Simulation summary

MoReS2Se2 (No. 156) by PET-OMat-S (machine-learned potential) (remark: doubtful: it includes the strain energy of another functional's geometry) -> formation energy from the elements -0.47 eV per atom
Hf2ZrTiS2Se6 (Cm), -1.5% biaxial strain in the (100) plane by r2SCAN+D3(BJ) -> energy relative to the unstrained structure 5.601 meV per atom, direction-averaged in-plane stress σ_ip (positive for tension) -2.360 GPa
ordered Ge0.75Si0.25 (No. 164), under biaxial strain of -1% in the (11-20) plane by DFT-LDA (remark: without LO-TO splitting) -> highest Γ-point phonon frequency 407 cm-1
LuO7ScSi2 (No. 5), pressurized to 8 GPa by r2SCANh -> calculated smallest valence-to-conduction band gap at the same k-point 6.516 eV
CoNi4Si10 (cobalt nickel silicide) (No. 71) by GGA-PBE -> cell volume per atom 13.3 Å^3/atom
ScAlO3 (scandium aluminum oxide) (No. 161) by rigid-ion Morse (force field) (remark: without LO-TO splitting) -> highest Γ-point phonon frequency 826 cm-1
ferroelectric LiO3Ta by SevenNet-l3i5+D3(BJ) (machine-learned potential) -> cell volume per atom 10.6 Å^3/atom; vs observed: volume = 10.56 Å³/atom (diffraction)
Ag-Cu-Sn compound Ag3Cu3Sn2 (No. 25), under biaxial strain of -0.5% in the (001) plane by DFT-LDA -> density of states within about 0.2 eV of the Fermi energy 0.269 states/eV per atom, energy relative to the unstrained structure 0.315 meV per atom, direction-averaged in-plane stress σ_ip (positive for tension) -0.410 GPa